{"compound": "P-gold(I) bromide", "system": "-4.5% uniaxial deformation along [100]", "method": "PBE+D3(BJ)", "lattice constant c [Å]": 12.48, "density [g/cm³]": 8.495, "mean distance to the nearest neighbour [Å]": 2.491, "shortest distance from Br to its first shell of neighbours [Å]": 2.491, "longest distance from Br to its first shell of neighbours [Å]": 2.491, "mean transverse strain [%]": 1.861, "observed": "unstrained AuBr (P42/ncm): a = 4.296, c = 12.146 Å (diffraction); unstrained AuBr (phase not stated): density 7.9 g/cm³"}
{"compound": "Cd5SeTe4", "space_group": "I-4", "system": "+4.5% uniaxial deformation along [110]", "method": "PBEsol", "lattice constant c [Å]": 6.224, "density [g/cm³]": 5.805, "mean distance to the nearest neighbour [Å]": 2.729, "shortest distance from Te to its first shell of neighbours [Å]": 2.798, "longest distance from Te to its first shell of neighbours [Å]": 2.823, "mean transverse strain [%]": -1.655}
{"compound": "PbCd4S4Se", "space_group": "I-4m2", "system": "(100) plane strained biaxially by -3%", "method": "LDA", "lattice constant c [Å]": 29.33, "density [g/cm³]": 5.566, "mean distance to the nearest neighbour [Å]": 2.525, "shortest distance from S to its first shell of neighbours [Å]": 2.482, "longest distance from S to its first shell of neighbours [Å]": 2.765, "strain normal to the (100) plane [%]": 3.604}
{"compound": "Hg2SeTe", "space_group": "R3m", "system": "+2% biaxial strain in the (10-10) plane", "method": "PBEsol", "lattice constant c [Å]": 22.34, "density [g/cm³]": 7.839, "mean distance to the nearest neighbour [Å]": 2.708, "shortest distance from Se to its first shell of neighbours [Å]": 2.663, "longest distance from Se to its first shell of neighbours [Å]": 2.726, "strain normal to the (10-10) plane [%]": -2.212}
{"compound": "NaLiNb2O6 (sodium lithium niobium oxide)", "space_group": "R3", "system": "(11-20) plane strained biaxially by -0.75%", "method": "PBEsol", "lattice constant c [Å]": 13.70, "density [g/cm³]": 4.610, "mean distance to the nearest neighbour [Å]": 1.954, "shortest distance from Nb to its first shell of neighbours [Å]": 1.878, "longest distance from Nb to its first shell of neighbours [Å]": 2.117, "strain normal to the (11-20) plane [%]": 0.473}
{"compound": "Li3Al2 intermetallic", "space_group": "R-3m", "method": "r2SCAN", "remark": "doubtful", "lattice constant c [Å]": 14.12, "observed": "a = 4.508, c = 14.259 Å"}
{"compound": "PtRu3", "space_group": "R-3m", "system": "-3% uniaxial strain along [1-100]", "method": "PBEsol", "lattice constant c [Å]": 26.63, "density [g/cm³]": 15.25, "mean distance to the nearest neighbour [Å]": 2.627, "shortest distance from Pt to its first shell of neighbours [Å]": 2.631, "longest distance from Pt to its first shell of neighbours [Å]": 2.769, "mean transverse strain [%]": 0.790}
{"compound": "hcp ruthenium", "space_group": "P63/mmc", "system": "(10-10) plane strained biaxially by -0.75%", "method": "r2SCAN", "lattice constant c [Å]": 4.232, "density [g/cm³]": 12.52, "mean distance to the nearest neighbour [Å]": 2.628, "shortest distance from Ru to its first shell of neighbours [Å]": 2.628, "longest distance from Ru to its first shell of neighbours [Å]": 2.713, "strain normal to the (10-10) plane [%]": 0.466, "observed": "unstrained Ru (hcp, P63/mmc): density 12.3 g/cm³ (300 K); unstrained Ru (hexagonal, P63/mmc): a = 2.706, c = 4.281 Å"}
{"compound": "CdZn2In2O6 (cadmium zinc indium oxide)", "space_group": "R3m", "system": "(11-20) plane strained biaxially by +0.8%", "method": "PBEsol", "lattice constant c [Å]": 43.42, "density [g/cm³]": 6.326, "mean distance to the nearest neighbour [Å]": 2.047, "shortest distance from In to its first shell of neighbours [Å]": 1.994, "longest distance from In to its first shell of neighbours [Å]": 2.264, "strain normal to the (11-20) plane [%]": -0.885}
{"compound": "CrN", "space_group": "I4/mmm", "system": "+1.2% biaxial strain in the (100) plane", "method": "PBEsol", "lattice constant c [Å]": 4.108, "density [g/cm³]": 6.393, "mean distance to the nearest neighbour [Å]": 2.043, "shortest distance from N to its first shell of neighbours [Å]": 2.043, "longest distance from N to its first shell of neighbours [Å]": 2.054, "strain normal to the (100) plane [%]": -0.835, "observed": "unstrained CrN (fcc, Fm-3m): density 6.12 g/cm³"}
{"compound": "In2GaAlP4 (indium gallium aluminum phosphide)", "space_group": "I-4", "system": "(100) plane strained biaxially by +1%", "method": "PBEsol", "lattice constant c [Å]": 11.38, "density [g/cm³]": 4.089, "mean distance to the nearest neighbour [Å]": 2.416, "shortest distance from Ga to its first shell of neighbours [Å]": 2.371, "longest distance from Ga to its first shell of neighbours [Å]": 2.372, "strain normal to the (100) plane [%]": -1.045}
{"compound": "GaAl6P7 (gallium aluminum phosphide)", "space_group": "R3m", "system": "+1% uniaxial deformation along [1-100]", "method": "PBEsol", "lattice constant c [Å]": 66.14, "density [g/cm³]": 2.592, "mean distance to the nearest neighbour [Å]": 2.368, "shortest distance from P to its first shell of neighbours [Å]": 2.361, "longest distance from P to its first shell of neighbours [Å]": 2.377, "mean transverse strain [%]": -0.257}
{"compound": "TlFeO3", "space_group": "R-3c", "system": "-3% biaxial strain in the (10-10) plane", "method": "PBE", "lattice constant c [Å]": 12.87, "density [g/cm³]": 9.341, "mean distance to the nearest neighbour [Å]": 1.995, "shortest distance from O to its first shell of neighbours [Å]": 1.919, "longest distance from O to its first shell of neighbours [Å]": 2.002, "strain normal to the (10-10) plane [%]": 2.615}
{"compound": "ZrSSe", "space_group": "P63mc", "method": "PBE+D3(BJ)", "remark": "doubtful", "lattice constant c [Å]": 12.19}
{"compound": "Cu2InAlO4", "space_group": "P-3m1", "system": "-1% biaxial strain in the (10-10) plane", "method": "PBEsol", "lattice constant c [Å]": 11.39, "density [g/cm³]": 5.948, "mean distance to the nearest neighbour [Å]": 1.875, "shortest distance from Al to its first shell of neighbours [Å]": 1.971, "longest distance from Al to its first shell of neighbours [Å]": 2.006, "strain normal to the (10-10) plane [%]": 1.039}
{"compound": "GaVC2 (gallium vanadium carbide)", "space_group": "P3m1", "method": "PBEsol", "remark": "doubtful", "lattice constant c [Å]": 9.457, "shortest distance from Ga to its first shell of neighbours [Å]": 1.994}